DFT results

| formula | space group | system | functional | remark | result | expt. |
|---|---|---|---|---|---|---|
| HfTaTeSSe2 | Pm | - | HSE12 | - | density of states within about 0.4 eV of the Fermi level 0.335 states/eV per atom | - |
| rhombohedral Bi2AsS | R-3m | - | RPA@r²SCAN | - | energy of formation -0.1 eV/atom | - |
| hexagonal barium monosulfide | P63/mmc | +6.75% shear strain between [0001] and [11-20] | SCAN0 | - | computed smallest direct gap 4.032 eV | unstrained BaS (NaCl structure, Fm-3m): smallest direct gap 3.94 eV (2 K, at X) |
| L10 PtFe | P4/mmm | - | PBEsol+SOC | not the ground state | density of states within about 0.4 eV of the Fermi level 1.195 states/eV per atom; largest spin moment on one atom 2.801 μB; largest orbital moment on one atom, in size 0.072 μB | ordered moment 2.8 μB (for Fe, by neutron diffraction, on a bulk sample) |
| orthorhombic Mo2WPt6Cu3 | Cmmm | -1% biaxial strain in the (001) plane | r²SCAN+SOC | - | density of states within about 0.4 eV of the Fermi level 0.519 states/eV per atom | - |
| cubic pyrochlore calcium pyrotantalate | - | - | PBEsol | - | bulk modulus 156 GPa | - |
| orthorhombic InYTe2 | Cccm | - | HSE06 | doubtful: it includes the strain energy of another functional's geometry | energy of formation -0.9 eV/atom | - |
| MnW3Co8 | P-4m2 | - | PBEsol+DMFT | - | largest lasting moment of a d shell in the paramagnet 3.321 μB; largest instantaneous moment of a d shell 3.546 μB | - |